| Compound | Space group | Case | Theory | Remark | Volume [Å3/atom] | expt. |
|---|---|---|---|---|---|---|
| barium aluminate | Ama2 | (001) biaxial strain, ε = +1% | r²SCAN | - | 15.0 | unstrained BaAl2O4 (P6322): volume = 14.82 Å³/atom (diffraction) |
| KGeSb | P3m1 | - | SCAN | - | 31.5 | - |
| Pb₂Ag₂ScCa | P3̄m1 | - | LDA | - | 22.6 | - |
| ordered CdS₀.₂₅Se₀.₅Te₀.₂₅ | P4̄m2 | external pressure of 2 GPa | PBEsol | - | 27.5 | - |
| ordered In₀.₅Ga₀.₅P | Pmn2₁ | - | PET-MAD-S 1.6 (machine-learned potential) | - | 22.9 | - |
| Na₃Fr₂Cl₅ | C2/m | - | PET-MAD-S 1.6 (machine-learned potential) | - | 31.2 | - |
| Sc5Au | C2/m | - | PET-MAD-S 1.6 (machine-learned potential) | - | 23.2 | - |
| VZn₂AcN₄ | I4̄2m | uniaxial strain ε = +2% along [001] | r²SCAN | - | 13.4 | - |
| GaIn4N5 | Imm2 | - | r2SCAN+D3(BJ)-ATM | - | 14.6 | - |
| Zn₄YCa | Immm | - | r2SCAN+SOC | - | 20.5 | - |
| Ni2Ge | P63/mmc | -1% biaxial strain in the (11-20) plane | PBEsol | - | 11.3 | - |
| Pt₂SnS₂Se₄ | C2 | - | PET-OMat-S+D3(BJ) (machine-learned potential) | doubtful: it relaxed to a cell whose proportions differ from the given one's by over 8% | 21.6 | - |
| corderoite (Hg₃S₂Cl₂) | I2₁3 | - | HSE06 | - | 27.1 | volume = 25.60 Å³/atom (diffraction) |
| Ti2TaNbC4 | Pmm2 | - | r²SCAN | - | 10.7 | - |
| MoNbHf₄C₆ | C2/m | - | r²SCAN | - | 11.9 | - |
| Pd₃CdMgSi | R3m | uniaxial strain ε = -0.8% along [11̄00] | HSE06 | - | 16.2 | - |
| NiCoHfSi₂ | I4̄m2 | - | r²SCAN | - | 13.3 | - |
| beta-selenium dioxide | - | (001) biaxial strain, ε = +1.6% | PET-OMat-S+D3(BJ) (machine-learned potential) | - | 14.8 | unstrained SeO2 (P42/mbc): volume = 14.65 Å³/atom (173 K, diffraction) |
| MgHgZnSSe2 | Cc | - | r²SCAN | - | 24.8 | - |
| Ta2VN3 | P-62c | - | r²SCAN | - | 10.7 | - |
| RuCu | Pmma | - | HSE12 | - | 12.8 | - |
| rock salt titanium carbide | Fm3̄m | uniaxial strain ε = +2% along [111] | r²SCAN | - | 10.2 | unstrained TiC (Fm-3m): volume = 10.13 Å³/atom (diffraction) |
| TiScNO₂ | I2₁2₁2₁ | - | rVV10 | - | 11.1 | - |
| CsBrF₂ | R3̄m | (0001) biaxial strain, ε = -1.5% | r²SCAN | - | 23.2 | - |
| stannite Cu2CdSiTe4 | I-42m | +2% biaxial strain in the (110) plane | HSE06 | - | 29.0 | - |
| Mo₂Ti₃Si₂C₇ | R3m | (0001) biaxial strain, ε = -2.25% | r2SCAN+rVV10 | - | 11.8 | - |
| NbTa₂N₃ | Cm | - | PET-OMAD-S (machine-learned potential) | - | 10.6 | - |
| Eu2SeTe | Pmmn | - | r²SCAN | - | 31.6 | - |
| InCu₂Rh | P4/mmm | - | MACE-MPA-0 (machine-learned potential) | - | 14.7 | - |
| Si2N2O | Cmc21 | -4.5% biaxial strain in the (010) plane | r²SCAN | - | 11.0 | unstrained Si2N2O (Cmc21): volume = 11.76 Å³/atom (diffraction) |
| Ge2SSe3 | Cm | - | r2SCAN+D3(BJ) | - | 28.5 | - |
| GaCa₂SbO₆ | C2/m | - | r²SCAN | - | 11.5 | - |